First-principles data

Compound; Space group; System; Theory; Remark; Highest spin moment of any atom [Bohr magnetons]; measured
rhombohedral ReAg2Cl6; R-3, #148; freestanding sheet, 2-layer; DFT (r2SCAN); -; 2.457; -
hexagonal VNbN2(11-20) slab; P-6m2, #187; film thickness 7.1 Å; DFT (PBEsol); doubtful; 0.667; -
γ-Ni2SiO4; -; -; DFT (LDA); -; 1.531; Ni2SiO4 (Pnma): ordered moment 2.03 μB (for Ni, 2 K, neutron powder diffraction)
NiO; R-3m; -; PBEsol+U; -; 1.674; ordered moment 1.8 μB (NaCl type, rhombohedrally distorted, for Ni)
triclinic SiGe3N4O2; P1, #1; neutral vacancy on the N sublattice (V_N) (site 1 of 4), supercell size: 30 atoms; PW91; -; 0.347; -
rhombohedral Cd2Al3CrS8; R-3m, #166; -; DFT (PBE); -; 2.677; -
monoclinic CrMnO4; P2_1/m, #11; -; WC; -; 2.753; -
orthorhombic CoCrS2Br2; Pmm2, #25; freestanding sheet, layer number N = 1; DFT (r2SCAN); -; 2.731; -
CdCl2-type NiCl2; -; at a (0001) biaxial strain of -4.5%; PBE+D3(BJ); -; 1.424; unstrained NiCl2 (CdCl2 type, R-3m): ordered moment 2.11 μB (for Ni)
Sc2MnSe4; Fd-3m; -; AM05; -; 4.367; ordered moment 3.57 μB (for Mn, 1.25 K, neutron powder diffraction)
monoclinic GdAlO3; C2/m, #12; -; DFT (PBEsol); -; 6.776; GdAlO3 (Pnma): ordered moment 6.1 μB (for Gd, below 0.83 of the Néel temperature, neutron diffraction)
tolbachite (CuCl2); C2/m, #12; -; PBE+D3(BJ); -; 0.516; ordered moment 0.5 μB (monoclinic layered, for Cu, 2 K, neutron powder diffraction)
orthorhombic MgFeF4(100) slab; Cmmm, #65; film thickness 6.7 Å; DFT (r2SCAN); -; 3.347; -
monoclinic CoPAs2Cl2; C2, #5; -; rev-vdW-DF2; -; 1.575; -
MnBi2Se4; P-1; -; LDA+U; not the ground state; 4.454; MnBi2Se4 (C2/m): ordered moment 3.45 μB (single crystal, for Mn, 4.2 K, single-crystal neutron diffraction)
hexagonal GdCl3; -; -; DFT (LDA); -; 6.931; -
4H-SrMnO3; P63/mmc; -; r2SCANh; not the ground state; 2.890; SrMnO3 (Pm-3m): ordered moment 2.6 μB (for Mn, 77 K, neutron diffraction)
tetragonal Fe2CoPd(110) slab; P4/mmm, #123; film thickness 7.8 Å; DFT (PBE); doubtful: differences from other cells or methods may come from unequal k-meshes, smearings or other settings; 3.025; -
tetragonal CoF2(001) slab; P4_2/mnm, #136; film thickness 4.8 Å; PBE+U; -; 2.773; -
cubic SrTiO3; Pm-3m, #221; neutral native O interstitial (O_i), supercell size: 40 atoms; DFT (LDA); doubtful; 0.932; -
hexagonal Fe2AsI(11-20) slab; P-6m2, #187; film thickness 5.6 Å; DFT (PBEsol); -; 2.483; -
monoclinic MgCuClBr3; Cm, #8; freestanding sheet, layer number N = 1; r2SCAN+rVV10; -; 0.500; -
monoclinic Li2MnO2F(010) slab; Cc, #9; film thickness 4.4 Å; MS2; -; 3.522; -
Na2ReI6; -; freestanding sheet; hybrid DFT (HSE06); -; 2.674; -
B-Ta2O5; C2/c; N substituting for O (site 1 of 3), 5% N; DFT (r2SCAN); doubtful; 0.543; -
cubic CsKTeCl6; F-43m, #216; neutral vacancy on the Cl sublattice (V_Cl), supercell size: 36 atoms; DFT (PBE); -; 0.301; -
monoclinic MoPtS3Se; Pm, #6; freestanding sheet, 2-layer; rVV10; -; 0.000; -
TiVO4; I-4m2; (100) surface, 7.5 Å film; DFT (r2SCAN); -; 0.843; -
wolframite InTaO4; -; neutral vacancy on the Ta sublattice (V_Ta), supercell size: 24 atoms; DFT (PBE); doubtful; 0.776; -
FePt2Hg; P4/mmm; (110) surface, 8.1 Å film; DFT (r2SCAN); doubtful: differences from other cells or methods may come from unequal k-meshes, smearings or other settings; 3.428; -
rhombohedral La3FeO6; R3, #146; -; RPBE; -; 3.977; -
CrTe; -; (10-10)-cut slab, ca. 10 Å thick; hybrid DFT (HSE06); -; 3.992; -